Calculated properties

r²SCAN gives rhombohedral Mg<sub>6</sub>Ni<sub>3</sub>Ru (R32) a volume per atom of 15.8 Å³ per atom.
r2SCAN+rVV10 predicts that orthorhombic K<sub>4</sub>CuAlTe<sub>4</sub> (I222) has a volume per atom of 34.3 Å³ per atom.
r²SCAN gives trigonal MnCuGe (P3m1) a volume per atom of 16.1 Å³ per atom.
r²SCAN gives CsAu2As (Pnma) a volume per atom of 32.9 Å³ per atom.
r2SCAN+rVV10 gives monoclinic CoPdBr<sub>5</sub> (C2/c) a volume per atom of 25.2 Å³ per atom.
r2SCAN+U gives rhombohedral CrSb<sub>3</sub>O<sub>6</sub> (R3c) a volume per atom of 16.3 Å³ per atom.
r²SCAN predicts that trigonal CsLi<sub>2</sub>LaAs<sub>2</sub> (P-3m1) has a volume per atom of 27.5 Å³ per atom.
r2SCAN+D4 gives PCl3 (Pnma) a volume per atom of 28.3 Å³ per atom.
r2SCAN+rVV10 predicts that CaBiO2I (P21/m) has a volume per atom of 22.7 Å³ per atom.
r²SCAN gives monoclinic RbP<sub>3</sub>O<sub>8</sub> (C2) a volume per atom of 18.8 Å³ per atom.
r²SCAN predicts that Ba3Mn4Ni2P6 (P-3m1) has a volume per atom of 21.3 Å³ per atom.
r²SCAN gives Co2Ge2Si (P-3m1) a volume per atom of 12.8 Å³ per atom.
r2SCAN+U gives monoclinic MnFeO<sub>2</sub>(OH)<sub>2</sub> (Cc) a volume per atom of 8.4 Å³ per atom.
r²SCAN predicts that MgHgSiTe4 (I-4) has a volume per atom of 33.0 Å³ per atom.
r2SCAN+D4 gives P3O4F5 (Cm) a volume per atom of 15.8 Å³ per atom.
r²SCAN gives monoclinic V<sub>6</sub>O<sub>13</sub> (Cm) a volume per atom of 11.6 Å³ per atom. Experiment gives V6O13 (Pc) a volume of 11.54 Å³/atom (95 K, diffraction).
r²SCAN predicts that half-Heusler LiBeN has a volume per atom of 6.8 Å³ per atom. Experimentally, LiBeN (P21/c) has a volume of 8.58 Å³/atom (diffraction).
r²SCAN gives A-site-ordered spinel CuInCr<sub>4</sub>S<sub>8</sub> a volume per atom of 18.3 Å³ per atom.
HSE06+D3 predicts that rhombohedral MgThN<sub>2</sub> (R-3m) has a volume per atom of 14.1 Å³ per atom.
r²SCAN gives orthorhombic K<sub>2</sub>VO(O<sub>2</sub>)<sub>2</sub>F (Pnma) a volume per atom of 15.6 Å³ per atom.
r²SCAN predicts that Na2MgC4 (P-4m2) has a volume per atom of 20.8 Å³ per atom.
GGA-PBE gives triclinic K<sub>4</sub>PbO<sub>4</sub> (P-1) a volume per atom of 21.9 Å³ per atom. Experiment gives K4PbO4 (P-1) a volume of 20.79 Å³/atom (diffraction).
r2SCAN+rVV10 gives trigonal Cu<sub>3</sub>PtTe<sub>2</sub>I<sub>3</sub> (P-3m1) a volume per atom of 26.9 Å³ per atom.
r²SCAN gives TiFeAs (Pnma) a volume per atom of 14.1 Å³ per atom.